Calculated properties

GGA-PBEsol gives Fe2S3 [R-3c] (+1.5% uniaxial strain along [0001]) a volume of 13.2 Å³/atom.
DFT-LDA predicts that ZnHg$_{2}$S$_{2}$Se [I-4m2, no. 119] has a volume of 23.4 Å³/atom.
GGA-PBE gives FeBSe$_{3}$ [R-3c, no. 167] (remark: doubtful) a volume of 16.8 Å³/atom.
GGA-PBE predicts that GeSi8C3 [Cm] (-1% uniaxial strain along [001]) has a volume of 16.2 Å³/atom.
GGA-PBEsol predicts that HTaO$_{3}$ [R-3c, no. 167] has a volume of 8.9 Å³/atom.
GGA-PBE predicts that AgInSeS [I212121] (-1% biaxial strain in the (010) plane) has a volume of 26.8 Å³/atom.
r²SCAN gives Al2NP [P3m1] (+2.4% biaxial strain in the (0001) plane) a volume of 15.5 Å³/atom.
PET-OMat-S (machine-learned potential) gives ordered Ga$_{0.5}$Al$_{0.5}$P [R3m, no. 160] a volume of 20.9 Å³/atom.
AM05 predicts that α-MnAs has a volume of 14.6 Å³/atom. As measured, MnAs (Pnma) has a volume of 16.73 Å³/atom (diffraction).
GGA-PBEsol gives MgZnSe2 [R-3m] (-1% uniaxial strain along [0001]) a volume of 19.6 Å³/atom.
CHGNet 0.3.0+D3(BJ) (machine-learned potential) predicts that MoWS$_{2}$Se$_{2}$ [P3m1, no. 156] (+3% equibiaxial strain in (0001)) has a volume of 19.3 Å³/atom.
CHGNet 0.3.0 (machine-learned potential) predicts that Cs4Ge3S3 [Fmm2] (at 0.5 GPa) has a volume of 35.0 Å³/atom.